Simulation summary

## orthorhombic ordered Mg₀.₂Zn₀.₈O (space group #71)
GGA-PBEsol results
computed smallest direct gap: 1.261 eV
experiment: Mg0.2Zn0.8O (alloy, Fm-3m): smallest direct gap = 4.73 eV (film, abstract says band gap)

## AuAlF5 (space group P4/n)
PET-MAD-S 1.6 (machine-learned potential) results
remark: doubtful: it includes the strain energy of another functional's geometry
energy of formation: -2.42 eV/atom

## Th3P4-type La₃Te₄
vdW-DF2 results
density of states within about 0.4 eV of the Fermi level: 0.863 states/eV per atom

## CaTiPb2O6 (space group F-43m), on the lattice of SrTiPb2O6
HSE results
mean electron mass: 0.36 m_e

## orthorhombic FePdSrAs₂ (space group #22), uniaxial strain ε = +2.4% along [001]
r²SCAN results
net moment: 0.00 μB/atom

## rhombohedral Ru₅W₂ (space group #166)
r2SCAN+SOC results
density of states within about 0.2 eV of the Fermi level: 1.081 states/eV per atom

## rhombohedral Si₅CSn₄ (space group #160)
HSE results
computed band gap: 0.00 eV

## tetragonal AgRbBr₃ (space group #87), uniaxial strain ε = +3% along [100]
GGA-PBEsol results
volume: 30.2 Å³/atom

## tetragonal CsGeN (space group #129)
GGA-PBEsol results
static permittivity: 6.9

## orthorhombic Ni₄In (space group #71), ferromagnetically ordered
GGA-PBEsol results
volume: 12.2 Å³/atom

## Ni2Ru7 (space group Immm)
optPBE-vdW results
remark: doubtful: it includes the strain energy of another functional's geometry
energy of formation: 0.12 eV/atom

## NbTa4PtAl2 (space group Pm)
r²SCAN results
remark: doubtful
density of states within about 0.2 eV of the Fermi level: 0.550 states/eV per atom

## Fe5Pt4Ni (space group P4/mmm)
HSEsol results
net moment: 1.91 μB/atom

## cubic PbUSr₂O₆ (space group #225)
GGA-PBEsol results
density: 6.923 g/cm³
mean distance to the nearest neighbour: 2.302 Å
lattice constant a: 8.825 Å
mean distance from the Pb site to its 6 nearest neighbours: 2.352 Å

## Co3Pt (space group P-6m2)
EAM (force field) results
volume: 12.0 Å³/atom

## Ga7NP3As3 (space group R3m), at 1.5 GPa
r²SCAN results
change in volume: -1.685 %

## AlB2-type zirconium diboride (space group #191), uniaxial strain ε = -1% along [1-100]
SOGGA results
density of states within about 0.2 eV of the Fermi level: 0.106 states/eV per atom
energy relative to the unstrained cell: 1.815 meV/atom
uniaxial stress, positive in tension: -5.743 GPa

## rhombohedral ordered GaTe₀.₅S₀.₅ (space group #160), uniaxial strain ε = -3% along [1-100]
PBEsol+D3(BJ) results
volume: 23.9 Å³/atom

## trirutile Cr₂TeO₆, spin polarization neglected
WC results
computed band gap: 0.00 eV

## γ-nickel orthosilicate, ε = -1.5% along [111], all other strain components zero
HSE results
mean distance to the nearest neighbour: 1.763 Å
shortest distance from Si to its first shell of neighbours: 1.648 Å
longest distance from Si to its first shell of neighbours: 1.650 Å

## rhombohedral PbCu₆ (space group #166)
SG4 results
density of states within about 0.2 eV of the Fermi level: 0.294 states/eV per atom

## AuCu (space group Pm-3m), -1.2% biaxial strain in the (001) plane
DFT-LDA results
density of states within about 0.2 eV of the Fermi level: 0.309 states/eV per atom
mean Fermi velocity: 10.65 10⁵ m/s

## tetragonal MnAg₂SiS₄ (space group #121), parallel magnetic moments
vdW-DF2 results
volume: 23.4 Å³/atom

## monoclinic Co₆PtIrSi₄ (space group #6), +1% biaxial (001) strain at constant perpendicular cell length
GGA-PBEsol results
mean distance to the nearest neighbour: 2.304 Å
shortest distance from Ir to its first shell of neighbours: 2.408 Å
longest distance from Ir to its first shell of neighbours: 2.732 Å